DFT results

Q: What does Tersoff (force field) give for zinc-blende SiGe (-1.5% (001) biaxial strain)?
A: The lowest zone-center optical phonon frequency (negative if imaginary) is 447.7 cm⁻¹.

Q: What does PBE give for L12 Pd₃Au (+2% (110) biaxial strain)?
A: The lowest zone-center optical phonon frequency (negative if imaginary) is 107.5 cm⁻¹.

Q: What does PET-MAD-S 1.6 (machine-learned potential) give for B20 CoSi (under biaxial strain of +1.5% in the (111) plane, other dimensions fixed)?
A: The lowest zone-center optical phonon frequency (negative if imaginary) is 172.6 cm⁻¹.

Task: estimate the r2SCAN result for D019 Ti₃Ga.
Answer: lowest zone-center optical phonon frequency (negative if imaginary) 142.2 cm⁻¹

Q: What does SevenNet-0 (machine-learned potential) give for Pb2SnTaO6 (P4/mmm)?
A: The lowest zone-center optical phonon frequency (negative if imaginary) is -96.69 cm⁻¹.

Task: estimate the PET-OMat-S (machine-learned potential) result for Hf1 Ir4 Sc1 (F-43m, No. 216).
Answer: lowest zone-center optical phonon frequency (negative if imaginary) -72.34 cm⁻¹

Q: What does PET-OMAD-S (machine-learned potential) give for Si3 Sn1 (R-3m, No. 166) (at the lattice parameters of GeSi₃)?
A: The lowest zone-center optical phonon frequency (negative if imaginary) is -115.0 cm⁻¹.

Q: What does MACE-MPA-0 (machine-learned potential) give for C1 Ge1 O1 Sr1 (P3m1, No. 156)?
A: The lowest zone-center optical phonon frequency (negative if imaginary) is 82.78 cm⁻¹.

Q: What does PBEsol give for Al1 N2 Sc1 (P4/mmm, No. 123) (P = 6 GPa)?
A: The lowest zone-center optical phonon frequency (negative if imaginary) is 261.8 cm⁻¹.

Task: estimate the PET-MAD-S 1.6 (machine-learned potential) result for ZrO2 (P42/nmc) (at 8 GPa).
Answer: lowest zone-center optical phonon frequency (negative if imaginary) 132.1 cm⁻¹

Q: What does PBEsol give for Ge1 Si1 Ti2 (P-6m2, No. 187) (-2.4% (0001) biaxial strain)?
A: The lowest zone-center optical phonon frequency (negative if imaginary) is 170.8 cm⁻¹.

Q: What does PET-OMat-S (machine-learned potential) give for Pd1 S2 Te2 Zr1 (P2/m, No. 10)?
A: The lowest zone-center optical phonon frequency (negative if imaginary) is -69.25 cm⁻¹.

Task: estimate the PBEsol+D3 result for Ga2 S1 Se1 (P-6m2, No. 187).
Answer: lowest zone-center optical phonon frequency (negative if imaginary) 24.38 cm⁻¹

Q: What does PET-OMat-S (machine-learned potential) give for Al2 Cu1 Ni1 (R3m, No. 160)?
A: The lowest zone-center optical phonon frequency (negative if imaginary) is 91.34 cm⁻¹.

Q: What does revPBE give for Cd1 O2 Zn1 (P3m1, No. 156)?
A: The lowest zone-center optical phonon frequency (negative if imaginary) is 77.93 cm⁻¹.

Task: estimate the PBE result for Al4 As4 Ga1 P1 (R3m, No. 160) (-2% (0001) biaxial strain).
Answer: lowest zone-center optical phonon frequency (negative if imaginary) 48.66 cm⁻¹, mean high-frequency relative permittivity 9.717 and directionally averaged long-wavelength refractive index 3.117

Q: What does MACE-MPA-0 (machine-learned potential) give for Ag1 Au4 Ga1 La2 (R-3m, No. 166)?
A: The lowest zone-center optical phonon frequency (negative if imaginary) is 10.18 cm⁻¹.

Task: estimate the r2SCAN result for In4 S1 Se3 (Pm-3m, No. 221) (under uniaxial strain of +3% in the [111] direction, other dimensions fixed).
Answer: lowest zone-center optical phonon frequency (negative if imaginary) -37.33 cm⁻¹

Q: What does PET-MAD-S 1.6 (machine-learned potential) give for Al2 As1 N1 (P4/mmm, No. 123) (-4.5% axial strain in the [100] direction)?
A: The lowest zone-center optical phonon frequency (negative if imaginary) is -360.8 cm⁻¹.

Task: estimate the PBEsol result for C2 In1 Nb1 (P6₃mc, No. 186).
Answer: lowest zone-center optical phonon frequency (negative if imaginary) 57.37 cm⁻¹

Q: What does PET-OMAD-S (machine-learned potential) give for Cd6 Se7 Sn2 Te1 (Pm, No. 6)?
A: The lowest zone-center optical phonon frequency (negative if imaginary) is 31.68 cm⁻¹.

Q: What does PBEsol give for Mg1 O1 (Fm-3m, No. 225) (+1% (001) biaxial strain)?
A: The lowest zone-center optical phonon frequency (negative if imaginary) is 361.6 cm⁻¹, the mean high-frequency relative permittivity is 3.183, the directionally averaged long-wavelength refractive index is 1.784 and the optical anisotropy Δn (n_e − n_o) is -0.011.
Experimentally, unstrained Mg1 O1 (Fm-3m) has a refractive index of 1.7366 (at 589 nm, isotropic). Experimentally, unstrained Mg1 O1 (rocksalt, Fm-3m) has an electronic permittivity of 2.95 (single crystal, 295 K, infrared reflectance).

Q: What does GFN1-xTB (tight binding) give for As2 B3 P1 (Imm2, No. 44) (+1.6% (100) biaxial strain)?
A: The lowest zone-center optical phonon frequency (negative if imaginary) is 171.7 cm⁻¹.

Task: estimate the PBEsol result for anatase-type SnO₂.
Answer: lowest zone-center optical phonon frequency (negative if imaginary) 142.7 cm⁻¹, mean high-frequency relative permittivity 4.183 and directionally averaged long-wavelength refractive index 2.045
In experiments on SnO2 (P42/mnm), the electronic permittivity is 4.1 (approximate value). In experiments on SnO2 (tetragonal, P42/mnm), the refractive index is 1.996 (at 589 nm).